First-principles data

SnFe6Ge in P4/mmm
functional: PBEsol+DMFT
long-time d-shell moment in the paramagnet (maximum over sites): 2.003 μB
maximum equal-time d-shell moment: 2.434 μB

Ta (tantalum) in Im-3m
functional: LDA
volume: 17.3 A^3/atom
experimental value: volume 18.06 Å³/atom (diffraction)

GaAl2PAs2 in P3m1
functional: PET-OMAD-S (machine-learned potential)
elastic tensor component C44: 33.44 GPa
Hill-averaged Poisson ratio: 0.272
empirically estimated Vickers hardness: 5.780 GPa
longitudinal sound velocity vl (polycrystalline): 5.643 km/s
transverse wave speed cT in a polycrystalline solid: 3.160 km/s
elastic-constant Debye temperature TD: 373.8 K

Al2Ni3Ca in P6/mmm
functional: SevenNet-l3i5 (machine-learned potential)
elastic tensor component C44: 60.82 GPa
Hill-averaged Poisson ratio: 0.282
longitudinal sound velocity vl (polycrystalline): 6.283 km/s
transverse wave speed cT in a polycrystalline solid: 3.463 km/s
elastic-constant Debye temperature TD: 464.3 K

ZnAgZr2 in Pmm2
functional: GGA-PBEsol
density of states within about 0.2 eV of the Fermi energy: 0.843 states/eV per atom
average Fermi velocity: 3.310 10⁵ m/s
ħω_p (directional average): 4.366 eV
direction-averaged resistivity scaling figure of merit (ρ0λ): 11.56 10⁻¹⁶ Ω m²

Sn7C in Pmm2, +1.5% uniaxial deformation along [001]
functional: GGA-PBEsol
lowest q = 0 optical phonon frequency ν_opt (minus sign if imaginary): 31.67 cm⁻¹

Cd2I3Cl3 in C2, biaxially strained by +3% in the (001) plane, cell otherwise fixed
functional: PET-OMAD-S (machine-learned potential)
ΔE vs. the undeformed cell: 1.854 meV/atom
⟨σ∥⟩ (tension positive): 0.209 GPa

CrV4 in I4/m
functional: RPA@r2SCAN
remark: doubtful: it includes the strain energy of another functional's geometry
formation enthalpy: -0.01 eV atom⁻¹

stannite Cu2MnSnSe4 in I-42m
functional: GGA-PBEsol
net magnetization: 0.59 Bohr magnetons per atom

NbVFe in Imma, -2.4% biaxial strain in the (010) plane
functional: GGA-PBEsol
volume: 13.1 A^3/atom

PdCo3Ni2 in P-6m2, (11-20) plane strained biaxially by -1.5%
functional: GGA-PBEsol
net magnetization: 1.14 Bohr magnetons per atom

GaHgBr4 in P-1, at p = 3 GPa
functional: HSE06+D3(BJ)
remark: without LO-TO splitting
ω_max(Γ): 308 cm⁻¹

MnHgBeSe3 in Imm2
functional: r²SCAN
remark: not the ground state
maximum atom-resolved spin moment: 4.436 μB

ZrTi4S5Se5 in P3m1
functional: HSE
remark: doubtful: it includes the strain energy of another functional's geometry
formation enthalpy: -1.41 eV atom⁻¹

Sc2SrBaSe6 in Cm
functional: GGA-PBEsol
transverse wave speed cT in a polycrystalline solid: 1.761 km/s
elastic-constant Debye temperature TD: 192.7 K

Mg3AgAl3Ge2 in P-62m
functional: optB88-vdW
remark: doubtful: it includes the strain energy of another functional's geometry
formation enthalpy: -0.16 eV atom⁻¹

Mo2W2S7Se in P3m1
functional: optB88-vdW
remark: doubtful: it includes the strain energy of another functional's geometry
formation enthalpy: -0.99 eV atom⁻¹

Al6GaSb3As4 in C2/m
functional: SOGGA
formation enthalpy: -0.08 eV atom⁻¹

Hf3N4 in Fd-3m
functional: r2SCAN+D3(BJ)
highest Gamma-point phonon wavenumber of the calculated cell: 825.7 cm⁻¹

Bi4S4I3Cl in P3m1
functional: rVV10
CBM effective mass: 0.75 mₑ

Bi3Mg4Cs in P4/mmm
functional: r²SCAN
a-axis lattice constant: 4.819 angstrom
c-axis lattice parameter: 11.69 angstrom
ρ: 5.244 g/cm^3
mean nearest-neighbour distance: 3.073 angstrom

TiPtNiZn in I-4m2, -0.75% uniaxial strain along [100]
functional: SevenNet-0 (machine-learned potential)
volume: 14.0 A^3/atom

In2AlMgSr2 in P1
functional: r²SCAN
a-axis lattice constant: 4.945 angstrom
lattice constant b: 6.376 angstrom
c-axis lattice parameter: 6.463 angstrom
ρ: 4.367 g/cm^3
mean nearest-neighbour distance: 3.052 angstrom
mean bond length at the Mg site for 4-fold coordination: 2.980 angstrom

NaLiMgTe2 in I-4m2
functional: SCAN+rVV10
volume: 28.6 A^3/atom